Computed values

Compound & Symmetry & Case & Functional & Remark & Result & measured \\
\hline
NiPdPt$_2$Fe$_2$ & Cm & - & PET-OMat-S (machine-learned potential) & - & lowest optical phonon at the zone centre (negative if imaginary) 100.0 cm⁻¹ & - \\
WO3 & Pm-3m & -1% biaxial strain in the (001) plane & PET-OMAD-S (machine-learned potential) & - & energy relative to the unstrained cell 5.807 meV/atom; mean in-plane stress, positive in tension -6.937 GPa & - \\
rock-salt SrSe & Fm-3m & - & GLLB-SC & - & hole mass (harmonic mean over directions) 0.543 m_e & - \\
SnSSe & C2/m & - & PBE+D3(BJ) & - & volume 24.1 Å³/atom & - \\
Ga$_3$As$_2$Sb & P3m1 & in the In$_3$As$_2$Sb lattice & DFT-PBEsol & - & mean distance to the nearest neighbour 2.647 Å; mean distance from the Ga site to its 4 nearest neighbours 2.702 Å & - \\
ordered Hf$_{0.5}$Ti$_{0.5}$S$_{0.5}$Se$_{1.5}$ & P3m1 & uniaxially strained by +1.5% along [11-20] & PBE+D3(BJ) & - & volume 22.0 Å³/atom & - \\
GaAgOS & P3m1 & - & SevenNet-l3i5 (machine-learned potential) & - & volume 16.8 Å³/atom & - \\
ordered Sc$_{0.4}$In$_{0.2}$Ga$_{0.4}$N & R-3m & - & PET-OMat-S (machine-learned potential) & - & elastic constant C44 85.18 GPa; Poisson's ratio (Hill average) 0.275; longitudinal speed of sound in a polycrystal 7.181 km/s; transverse speed of sound in a polycrystal 4.003 km/s; elastic Debye temperature 594.0 K & - \\
SrAuSi3 & I4mm & +2.25% biaxial strain in the (001) plane & revPBE+D3(BJ) & doubtful & energy relative to the unstrained cell 8.502 meV/atom & - \\
WZrC$_2$ & P-6m2 & - & PET-OMat-S (machine-learned potential) & - & lowest optical phonon at the zone centre (negative if imaginary) 138.9 cm⁻¹ & - \\
ZrSi$_3$Ge$_4$ & P3m1 & - & DFT-PBEsol & - & formation energy 0.16 eV/atom & - \\
Nb & I4/mmm & - & DFT-PBE & - & volume 18.4 Å³/atom & Nb (Im-3m): volume 17.98 Å³/atom (diffraction) \\